In experiments on CsTa3O6(SeO3)2 (P-3m1), the volume is 15.47 Å³/atom (293 K, diffraction). CsTa3O6(SeO3)2 (space group P-3m1, trigonal) was studied in GGA-PBE, where its cell volume per atom equals 16.6 Å³ per atom. Experimentally, C (Fd-3m) has a volume of 5.67 Å³/atom (303 K, diffraction). cubic diamond (C) was studied in HSE, where its cell volume per atom equals 5.6 Å³ per atom. When TbInO3 (P63cm) is measured, the volume is 14.14 Å³/atom (273 K, diffraction). Within LDA, h-TbInO3 is found to have a cell volume per atom of 13.6 Å³ per atom. Experimentally, NdIr2 (Fd-3m) has a volume of 18.33 Å³/atom (diffraction). Within revTPSS, C15 NdIr2 is found to have a cell volume per atom of 18.2 Å³ per atom. In the lab, KEuSiS4 (P21) shows a volume of 24.64 Å³/atom (170 K, diffraction). KEuSiS4 (space group P21, monoclinic) was studied in vdW-DF2, where its cell volume per atom equals 27.2 Å³ per atom. Measurements on Na (Im-3m) find a volume of 37.98 Å³/atom (78 K, diffraction). bcc Na was studied in vdW-DF3-opt2, where its cell volume per atom equals 35.8 Å³ per atom. Within vdW-DF-cx, corundum-type Rh2O3 is found to have a cell volume per atom of 10.5 Å³ per atom. Experiment gives NaB3O5 (P21/c) a volume of 11.12 Å³/atom (diffraction). Within GGA-PBEsol, NaB3O5 (space group P21/c, monoclinic) is found to have a cell volume per atom of 11.2 Å³ per atom. In experiments on NaSb (P21/c), the volume is 29.80 Å³/atom (diffraction). Within SCAN, NaSb (space group P21/c, monoclinic) is found to have a cell volume per atom of 29.3 Å³ per atom. Within HSEsol, BiMg2VO6 (space group Pnma, orthorhombic) is found to have a cell volume per atom of 12.9 Å³ per atom. In experiments on CdGa2S4 (I-4), the volume is 22.37 Å³/atom (diffraction). Within r²SCAN, cadmium thiogallate (CdGa2S4) is found to have a cell volume per atom of 22.8 Å³ per atom. Experimentally, V3Ge (Pm-3n) has a volume of 13.55 Å³/atom (diffraction). Within LAK, A15 V3Ge is found to have a cell volume per atom of 14.3 Å³ per atom. L12 LiAl3 was studied in BEEF-vdW, where its cell volume per atom equals 16.1 Å³ per atom. As measured, TiTe2 (P-3m1) has a volume of 26.76 Å³/atom (diffraction). Within HSEsol, 1T-TiTe2 is found to have a cell volume per atom of 26.2 Å³ per atom. In the lab, Os2Si3 (Pbcn) shows a volume of 13.74 Å³/atom (diffraction). Os2Si3 (space group Pbcn, orthorhombic) was studied in SCAN, where its cell volume per atom equals 13.8 Å³ per atom. Experimentally, Nb3Ge (Pm-3n) has a volume of 17.25 Å³/atom (diffraction). Within MS2, A15 Nb3Ge is found to have a cell volume per atom of 16.8 Å³ per atom.